First-principles data

crystal & symmetry & system & method & remark & computed E_gap [eV] & measured \\
\hline
B₄PAsBiSb & Pm, #6 & - & PBEsol+D3 & - & 0.3 & - \\
yttrium nickel fluoride Y₂NiF₈ & C2/m, #12 & (110) slab, 11.0 Å film & HSE03 & - & 5.9 & - \\
HPbOI & C2/m & sheet, 2 layers & GLLB-SC & - & 3.9 & - \\
titanium iridium germanide TiIrGe & P6̄m2, #187 & (112̄0) slab, 10.6 Å film & r2SCAN & - & 0.0 & bulk TiIrGe (Pnma): band gap = 0 eV (a metal, no gap) \\
LaAg₂Zn intermetallic & R3̄m, #166 & (112̄0) slab, 11.4 Å film & PBEsol & - & 0.0 & - \\
HfZr₂Au intermetallic & P4/mmm, #123 & - & LDA & - & 0.0 & - \\
MnFe2Ga & Immm & (010) surface, 4.0 Å film & HSE06 & - & 0.0 & - \\
strontium tantalum niobium oxide Sr₃TaNbO₈ & R3m, #160 & - & DD-RSH-CAM & - & 7.3 & - \\
NbSn₂ intermetallic & I4/mmm, #139 & (001) slab, 4.6 Å film & r2SCAN+D3(BJ)-ATM & - & 0.0 & bulk NbSn2 (Fddd): band gap = 0 eV (a metal, no gap) \\
magnesium scandium iridium boride Mg₂Sc₂Ir₄B & I4/mmm, #139 & (101) slab, 9.4 Å film & HSE06 & - & 0.0 & - \\
Sn3Ge4 & C2/m & (001) surface, 12.8 Å film, hydrogen-capped & HSE06 & - & 0.9 & - \\
hafnium titanium molybdenum nitride Hf₂TiMoN₂ & Amm2, #38 & (010) slab, 14.9 Å film & optB88-vdW & - & 0.0 & - \\
Ti₅Ru₄Rh intermetallic & P4/mmm, #123 & - & HSE12 & - & 0.0 & - \\
Sc₅GeS₄ & - & (110) film, about 12 Å thick ({210} on the underlying cubic axes), with In for the outermost Sc & PBEsol & - & 0.0 & - \\
Fe₂PdNi intermetallic & I4/mmm, #139 & (100) slab, 3.6 Å film & HSEsol & - & 0.0 & - \\
calcium rhodium antimonide CaRhSb₂ & R3m, #160 & (112̄0) slab, 8.5 Å film & r2SCAN+rVV10 & doubtful: the gap is so narrow that the bands may be crossed or inverted & 0.0 & - \\
LaZr₂Sn intermetallic & Cmcm, #63 & - & HISS & - & 0.0 & - \\
thallium copper selenide TlCu₃Se₂ & - & (100) film, about 14 Å thick & r2SCAN & - & 0.2 & - \\
Ca₃Co₄Ga₂ intermetallic & C2/m, #12 & (010) slab, 6.1 Å film & HSE06 & - & 0.0 & - \\
YZnSn₂ intermetallic & - & (100) film, about 9 Å thick, with In for the outermost Sn & HISS & - & 0.0 & - \\
La₄MgIn₃ intermetallic & R3̄m, #166 & - & vdW-DF-C09 & - & 0.0 & - \\
ScZrPtPd intermetallic & F4̄3m, #216 & (110) slab, 4.6 Å film & HSE06 & - & 0.0 & - \\
titanium molybdenum germanide TiMoGe₄ & F222, #22 & - & r2SCAN+SOC & - & 0.0 & - \\
Zn2Ge3O8 & C2/m & - & GW (G₀W₀@PBE) & - & 4.3 & - \\
Rh₂PtIn intermetallic & I4/mmm, #139 & (100) slab, 6.0 Å film & HISS & - & 0.0 & - \\
Ga2Al3As5 & Cm & (010) surface, 8.0 Å film & vdW-DF3-opt2 & - & 1.1 & - \\
SiSn & P-3m1 & (10-10) surface, 3.7 Å film, hydrogen-capped & HSE06 & - & 2.3 & - \\
Fe₃Pt₄Ni₂ intermetallic & C2/m, #12 & - & HSE06 & - & 0.0 & - \\
HfTiIrAl₈ intermetallic & I4/mmm, #139 & - & r2SCAN+D3(BJ)-ATM & - & 0.0 & - \\
Sr4SiGeF16 & C2/m & - & HSE06 & - & 8.0 & - \\
iridium nickel silicide IrNiSi & F4̄3m, #216 & (110) slab, 11.5 Å film & HSE06 & - & 0.0 & - \\
lanthana & Pnma, #62 & - & HSE06 & - & 3.9 & La2O3 (P-3m1): band gap = 6.0 eV (approximate) \\